First-principles data

BiSbO<sub>3</sub> in Pna2<sub>1</sub>, uniaxially strained by -1.5% along [100] by HSE06 hybrid DFT → calculated smallest direct gap 3.445 eV
zirconium dioxide in C2/m by r2SCAN meta-GGA → V/N 14.9 Å³/atom; vs measured: ZrO2 (P21/c): volume 11.88 Å³/atom (diffraction)
CaPb<sub>2</sub>SnTe<sub>4</sub> in P2/m, uniaxially strained by +2.4% along [001] by DFT-LDA → calculated bandgap energy 0.51 eV
Rb<sub>2</sub>NaP in P6<sub>3</sub>/mmc by HSE06 hybrid DFT → V/N 34.2 Å³/atom
In<sub>6</sub>PSb<sub>5</sub> in P3m1 by r²SCAN+SOC (remark: doubtful: the gap is so narrow that the bands may be crossed or inverted) → calculated smallest direct gap 0.054 eV
CrCo<sub>2</sub>In in I4/mmm by vdW-DF-cx → net magnetization 0.78 μB/atom; vs measured: CrCo2In (Fm-3m): saturation moment per atom 0.295 μB (at 4.2 or 5 K)
Hf<sub>2</sub>Pb in Cmcm by MACE-MPA-0 (machine-learned potential) (remark: without LO-TO splitting) → top zone-centre optical mode 125 cm-1
Sc<sub>2</sub>Al<sub>2</sub>GeO<sub>8</sub> in C2/m by r²SCAN+D3(BJ) (remark: doubtful: it includes the strain energy of another functional's geometry) → energy of mixing ΔE<sub>mix</sub> (reference states: Al<sub>4</sub>GeO<sub>8</sub> and Sc<sub>4</sub>GeO<sub>8</sub>, both in space group C2/m) 67.68 meV atom⁻¹
Sb<sub>6</sub>O<sub>8</sub>S in R-3 by DFT (PBEsol) → elastic stiffness constant C<sub>33</sub> 53.17 GPa, elastic stiffness constant C<sub>44</sub> 14.91 GPa, Γ-point frequency of the computational cell's topmost phonon branch 666.4 cm-1, Poisson's ratio (Hill) 0.202, polycrystalline P-wave velocity 3.345 km/s, polycrystalline transverse sound velocity 2.045 km/s
NaLaHfO<sub>4</sub> in P4/nmm by r2SCAN meta-GGA (remark: without LO-TO splitting) → top zone-centre optical mode 784 cm-1
Zn4InGaO7 in P63/mmc, -1.2% biaxial strain in the (0001) plane by r2SCAN meta-GGA → V/N 11.6 Å³/atom
WO2 in R3m by r²SCAN+D3(BJ) → Γ-point frequency of the computational cell's topmost phonon branch 739.1 cm-1
MoNi<sub>2</sub>Ga in P4/mmm, in the unit cell of MoNi<sub>2</sub>Al by r²SCAN+SOC → D(E) averaged from about 0.2 eV below to about 0.2 eV above E<sub>F</sub> 0.833 states/eV per atom
NaSnH in P21/m by OFR2 → calculated bandgap energy 0.00 eV
Ba<sub>2</sub>WAlO<sub>6</sub> in Fm-3m by DFT (PBEsol) → D(E) averaged from about 0.4 eV below to about 0.4 eV above E<sub>F</sub> 0.437 states/eV per atom
ordered ZnS₀.₂₅Se₀.₂₅Te₀.₅ in I4̄2m by Stillinger-Weber (force field) (remark: without LO-TO splitting) → top zone-centre optical mode 410 cm-1
FeSi-type RuGe, uniaxially strained by -0.5% along [110] by SevenNet-0 (machine-learned potential) (remark: without LO-TO splitting) → top zone-centre optical mode 223 cm-1
MgBeSn<sub>2</sub>P<sub>2</sub>As<sub>2</sub> in P1 by PET-OMat-S (machine-learned potential) → VRH shear modulus G 32.72 GPa, Hill-averaged Young's modulus 82.43 GPa, Γ-point frequency of the computational cell's topmost phonon branch 524.1 cm-1, energy of mixing ΔE<sub>mix</sub> (reference states: BeSnPAs and MgSnPAs, both in space group Cc) 22.76 meV atom⁻¹, Poisson's ratio (Hill) 0.260, polycrystalline P-wave velocity 4.917 km/s
AgAlSiSe<sub>4</sub> in I-4 by SCAN → directionally averaged hole effective mass (harmonic mean) 0.921 m0
C54 titanium digermanide in Fddd by HSE06 hybrid DFT → heat of formation -0.43 eV atom⁻¹
MgYIr<sub>2</sub>Ga<sub>2</sub> in P-3m1 by r2SCAN meta-GGA → unit cell dimension a 4.316 angstrom, c-axis lattice parameter 6.547 angstrom, ρ 10.02 g/cm^3, mean NN distance 2.645 angstrom
InMoO<sub>4</sub>F in C2/m, under 6 GPa pressure by r2SCAN meta-GGA → unit cell dimension a 8.520 angstrom, b 6.997 angstrom, c-axis lattice parameter 6.965 angstrom, ρ 4.957 g/cm^3, mean NN distance 1.850 angstrom, shortest Mo nearest-neighbour distance 1.752 angstrom
KYSeS in C2/m by r²SCAN+D3(BJ) (remark: doubtful) → average electron effective mass 0.70 m0
ZnRuAs in P4/nmm by HSEsol → calculated bandgap energy 0.00 eV
Ta<sub>2</sub>TiSi<sub>3</sub>C<sub>6</sub> in P3m1 by MACE-MPA-0 (machine-learned potential) → K<sub>0</sub> 163 GPa
Ta<sub>3</sub>Pd<sub>2</sub> in I4/mmm by DFT (PBEsol) → V/N 16.4 Å³/atom
K<sub>2</sub>MgCdP<sub>2</sub> in P-4m2 by DFT (PBEsol) → K<sub>0</sub> 33 GPa
RhAl<sub>3</sub> in Pmmn by r2SCAN meta-GGA → D(E) averaged from about 0.2 eV below to about 0.2 eV above E<sub>F</sub> 0.109 states/eV per atom, ΔE relative to P63/mmc 77.35 meV atom⁻¹
ZrMo<sub>2</sub>Se<sub>8</sub> in P-3m1 by HSE06+D3(BJ) → calculated smallest direct gap 0.576 eV
Be<sub>2</sub>HgZnS<sub>4</sub> in P3m1 by DFT (PBEsol) → K<sub>0</sub> 78 GPa
Y<sub>3</sub>Fe<sub>2</sub>Cd in P4/mmm, in the unit cell of Y<sub>3</sub>Fe<sub>2</sub>Zn by TASK → net magnetization 0.62 μB/atom
AcHgO6I in P312 by DD-RSH-CAM → calculated smallest direct gap 4.794 eV